Sr-åkermanite (Sr2MgSi2O7): calculated and measured properties

Lattice constant c. Experiment gives 5.164 Å (293 K, diffraction) and 5.164 Å (powder X-ray diffraction). Calculations give 5.163 Å with DFT-r2SCAN, 5.177 Å with DFT-HSE06, 5.172 Å with PBE0, 5.218 Å with DFT-PBE, 5.143 Å with DFT-PBEsol, 5.296 Å with RPBE, 5.141 Å with r²SCAN+D3, 5.16 Å with MS2, 5.071 Å with DFT (LDA), 5.14 Å with r²SCAN+rVV10, 5.204 Å with rVV10, 5.172 Å with PBE+D3, 5.244 Å with BEEF-vdW and 5.182 Å with optB88-vdW.

Formation energy. In the lab it is -921.74 kcal/mol, or -3.3309 eV/atom (formation enthalpy, 298 K). Calculations give -3.115 eV/atom with PBE0, -3.085 eV/atom with DFT-PBEsol, -3.04 eV/atom with revTPSS, -2.99 eV/atom with revPBE+D3, -3.236 eV/atom with optB88-vdW, -3.099 eV/atom with vdW-DF-cx, -3.102 eV/atom with DFT-HSE06, -2.982 eV/atom with DFT-PBE, -3.304 eV/atom with LAK, -2.831 eV/atom with RPBE, -3.148 eV/atom with rVV10, -3.246 eV/atom with DFT-r2SCAN, -3.031 eV/atom with SevenNet-0 (machine-learned potential) and -3.322 eV/atom with DFT (LDA).